First-principles data

Within SevenNet-l3i5 (machine-learned potential), Ca2CdPBi (Cmc21, #36) (-1.5% uniaxial strain along [100]) (remark: doubtful: it relaxed to a cell whose proportions differ from the given one's by over 8%) is found to have a strain energy of 0.834 meV/atom and a σ_uniaxial (tensile > 0) of -0.648 GPa.
Within HSE06, LaYO3 (P-6m2, #187) (-1.6% biaxial strain in the (0001) plane) is found to have an effective mass of electrons of 0.52 m0.
Within r²SCAN, ZrTaGeSn (P3m1, #156) is found to have a ΔH_f of -0.28 eV/atom.
BaSeP2O8 (C2/m) (-1.5% biaxial strain in the (001) plane) was studied in HSE06, where its cell parameter a equals 8.041 Å, its lattice parameter b equals 5.149 Å, its c-axis lattice parameter equals 7.976 Å, its theoretical density equals 4.102 g/cm3, its average nearest-neighbor distance equals 1.665 Å and its d_min(P–first shell) equals 1.506 Å.
In2CaF4 (I4/mmm, #139) was studied in evGW0@r2SCAN, where its computed smallest direct gap equals 3.590 eV and its median optical transition energy E_med equals 4.962 eV.
trirutile FeTa2O6 was studied in MACE-MPA-0 (machine-learned potential), where its volume per atom equals 12.1 A^3/atom. Measurements on it find a volume of 11.52 Å³/atom (diffraction).
Within PBEsol, Pb4Sn2Se3Te3 (Cm, #8) (at 1.5 GPa) is found to have a cell parameter a of 14.46 Å, a lattice parameter b of 4.363 Å, a c-axis lattice parameter of 12.31 Å, a theoretical density of 7.980 g/cm3, an average nearest-neighbor distance of 3.021 Å and an average distance from the Sn site to its 6 nearest neighbors of 3.027 Å.
Within MACE-MPA-0 (machine-learned potential), CoRhNi4Al8 (P2/m, #10) is found to have a ΔH_f of -0.66 eV/atom.
Within MACE-MPA-0 (machine-learned potential), BaIrRhO6 (P-31m, #162) is found to have a v_t (polycrystal) of 2.061 km/s and a Debye temperature derived from elastic moduli of 275.2 K.
Within SevenNet-l3i5+D3(BJ) (machine-learned potential), SbICl6 (P-421m, #113) is found to have a bulk modulus of 7 GPa.
Cu2MoTe4 (I-42m, #121) was studied in rVV10+U, where its computed smallest direct gap equals 0.509 eV.
Within PET-OMat-S (machine-learned potential), Co4PtAl3 (P4mm) is found to have a volume per atom of 12.7 A^3/atom.
Within N12, YBiCu2Te4 (P2/m, #10) is found to have a computed band-gap energy of 0.94 eV.
Within vdW-DF-cx, Nb3HfO8 (Pmmm) (+2% uniaxial strain along [100], other dimensions held) is found to have a computed band-gap energy of 0.00 eV.
HfVO4 (C2/m, #12) (+2.4% biaxial strain in the (001) plane) was studied in r²SCAN, where its highest spin moment of any atom equals 1.022 Bohr magnetons, its strain energy equals 13.58 meV/atom and its average in-plane stress (tensile positive) equals 7.051 GPa.
Within WC, L21 NbCo2Al is found to have an average DOS within approximately ±0.2 eV of the Fermi level of 0.318 states/eV per atom, a Fermi-surface average of v_F of 3.331 10⁵ m/s, a spin polarization P close to the Fermi level of 67.75 % and a highest spin moment of any atom of 0.989 Bohr magnetons. When it is measured, the ordered moment is 0.67 μB (for Co).